Computed values

Calculations on TiGeO4 (I-4m2, no. 119) with DFT (r2SCAN) yield a V/N of 11 Å³ per atom.

With r2SCAN+D3(BJ), we obtain for C8H4As2 (P21/c, no. 14) a V/N of 15 Å³ per atom.

Calculations on Mn2InGa (P4/mmm) with TM yield a V/N of 15 Å³ per atom.

With SCAN, we obtain for GaAl4As4Sb (I-4m2, no. 119) a V/N of 24 Å³ per atom.

Calculations on Cu4Si (I4/m) (-1% uniaxial strain along [110]) with DFT (PBEsol) yield a V/N of 11 Å³ per atom.

In the lab, Sr2Bi2O2Se3 (P21/c) shows a volume of 24.33 Å³/atom (295 K, diffraction). With DFT (r2SCAN), we obtain for Sr2Bi2O2Se3 (C2/m, no. 12) a V/N of 25 Å³ per atom.

With rVV10, we obtain for C6H6IP (P21/m) (-0.8% uniaxial strain along [010]) a V/N of 13 Å³ per atom.

As measured, P (Cmce) at ambient pressure has a volume of 19.03 Å³/atom (293 K, diffraction). Calculations on P (R-3m, no. 166) (at 2 GPa) with rVV10 yield a V/N of 23 Å³ per atom.